First-principles data

r2SCAN+rVV10 gives a V_{Te}⁰ center in AgZnInTe3 (silver zinc indium telluride) in I-42d, No. 122 a change in net spin moment caused by a single vacancy of 0.00 μ_B.
r2SCAN+rVV10 predicts that wurtzite ZnO has a mass density of 5.77 g/cm3 and an atomisation energy per atom of 3.93 eV atom⁻¹. In experiments on ZnO (P63mc), the density is 5.7 g/cm³ (hexagonal, 293 K) and the cohesive energy is 174 kcal/mol (four-coordinate structure).
DFT (r2SCAN) predicts that ordered Hf0.5Zr0.5C in P4/mmm, No. 123 has a modulus of elasticity in shear of 184 GPa and a Young's modulus E of 439 GPa.
DFT (r2SCAN) gives intermetallic LaPrAl in P63/mmc, No. 194 a compression modulus of 44 GPa.
HSEsol gives SrGeO3 in Pm-3m a computed band-gap energy of 2.36 eV. Measurements on it find a band gap of 2.7 eV (cubic perovskite).
DFT (r2SCAN) gives a (100)-oriented surface of Y5Si4 (yttrium silicide) in P21/c, No. 14 (remark: on (100), next to Si and Y) a N2 dissociation barrier starting from the gas-phase molecule at the r2SCAN level of 0.03 eV and a dissociative chemisorption energy of N2 with fragments on neighbouring sites at the r²SCAN level of -2.86 eV.
r2SCAN+rVV10 predicts that O1 S1 Zn2 in I-42d, No. 122 has a computed band-gap energy of 1.70 eV. When ZnO0.5S0.5 (alloy) is measured, the band gap is 2.6 eV (film).
DFT (r2SCAN) gives intermetallic Ti2Mn4Al3 in P-3m1, No. 164 a modulus of elasticity in shear of 67 GPa and a Young's modulus E of 161 GPa.
r2SCAN+rVV10, for its lowest face predicts that Cu2ZrTe3 (copper zirconium telluride) in C2/m, No. 12 has a specific surface energy of 0.33 J m⁻² and an ionization potential of the surface of 4.72 eV.
r2SCAN+rVV10, with faces that a learned potential relaxed and DFT didn't predicts that O10 P3 V2 in P21/m, No. 11 has a nanoparticle formation energy ΔE_f at a size of 5 nm, using slab models relaxed only with a machine-learned interatomic potential of -2.386 eV atom⁻¹.
r2SCAN+rVV10 gives a (001)-oriented Ge1 Se2 Y3 surface in Immm, No. 71 an E_vac − E_F of 2.58 eV.
DFT (r2SCAN) predicts that a (0001)-oriented surface of Ni2Si3 (nickel silicide) in P63/mmc, No. 194 (remark: on (0001), O next to Si, H to Ni and Si) has a r2SCAN E_act for H2O_ads dissociation of 0.32 eV and a r2SCAN transition-state energy for H2O dissociation of -0.04 eV.
r2SCAN, for its lowest face gives intermetallic LiRh2Zn3 in Cmmm, No. 65 a specific surface energy of 1.24 J m⁻² and a WF of 2.67 eV.
r2SCAN+rVV10 predicts that Ti2GeO6 in Ibam has a mass density of 3.09 g/cm3, a ΔE vs. competing phases of 172 meV per atom and an atomisation energy per atom of 6.16 eV atom⁻¹.
DFT (r2SCAN) predicts that Ce2ZrN3 (cerium zirconium nitride) in Immm, No. 71 (remark: 85% if the elements aren't told apart) has a fractional area of the dominant set of symmetry-equivalent faces on the Wulff polyhedron of 50 %.
RPBE predicts that the (110) surface of TaNi2 in I4/mmm has a DFT-RPBE adsorption energy E_ads of O of -0.796 eV, an E_ads of OOH (RPBE) of 2.36 eV and a difference in adsorption energy (O minus OOH) calculated with the RPBE functional of -3.15 eV.
r2SCAN+rVV10 predicts that Hf3Si2 in P4/mbm has a modulus of elasticity in shear of 106 GPa and a Young's modulus E of 259 GPa.
DFT (r2SCAN) gives La2AlGe3 (lanthanum aluminum germanide) in Imm2, No. 44 a total magnetic moment per atom of 0.00 μ_B/atom.
r2SCAN+rVV10 predicts that intermetallic Mg2Pt3In in P4/mmm, No. 123 has a mass density of 12.95 g/cm3, a ΔE vs. competing phases of 45 meV per atom, an atomisation energy per atom of 4.85 eV atom⁻¹ and an electronic DOS g(E_F) of 0.23 per eV per atom.
DFT (r2SCAN) predicts that ordered Cd0.5Zn0.5Te in C2/m, No. 12 has a mean atomic volume of 26.7 A^3/atom.
DFT-PBEsol predicts that a (101)-oriented intermetallic BaZnBi2 surface in I4/mmm, No. 139 has an E_vac − E_F of 3.71 eV.
r2SCAN+rVV10 predicts that Bi4Ti3O12 (bismuth titanium oxide) in I4/mmm, No. 139 has a mass density of 8.27 g/cm3, a ΔE vs. competing phases of 53 meV per atom and an atomisation energy per atom of 5.42 eV atom⁻¹. As measured, it has a density of 7.96 g/cm³ (tetragonal).
DFT (r2SCAN) gives a (100)-oriented Ba1 Li2 S4 Si1 surface in I-42m, No. 121 an ionization potential (IP) of 6.28 eV.
DFT (r2SCAN) gives intermetallic Np2Ir3Ga in P63/mmc, No. 194 a mean atomic volume of 17.9 A^3/atom.
r2SCAN+D4 predicts that 3R-NbS2 (no spin) has a mean atomic volume of 19.8 A^3/atom.
r2SCAN+rVV10 predicts that Zn3In2Se6 (zinc indium selenide) in P3m1, No. 156 has a heat of formation of -0.70 eV atom⁻¹.
DFT (r2SCAN) gives Sc4SiS2 in Cmcm a total magnetic moment per atom of 0.00 μ_B/atom.
hybrid DFT (HSE06) predicts that Ca3Ga3N5 (calcium gallium nitride) in P-1, No. 2 has a computed E_g^dir of 2.91 eV and a computed band gap in the presence of spin-orbit coupling of 2.91 eV.
DFT-PBEsol gives TiRhSn in F-43m a mean atomic volume of 18.9 A^3/atom.
DFT (r2SCAN) gives intermetallic HfCuGa in P63mc, No. 186 a modulus of elasticity in shear of 90 GPa and a Young's modulus E of 221 GPa.
DFT (r2SCAN) gives YThMn4Ge4 (yttrium thorium manganese germanide) in P4/mmm, No. 123 a heat of formation of -0.59 eV atom⁻¹.
the RPA on formation and cohesion (on r2SCAN's orbitals) predicts that intermetallic CoGa2Al6 in P-62m, No. 189 (remark: from ferromagnetic hcp Co) has a formation energy E_f at the RPA level of -0.16 eV atom⁻¹.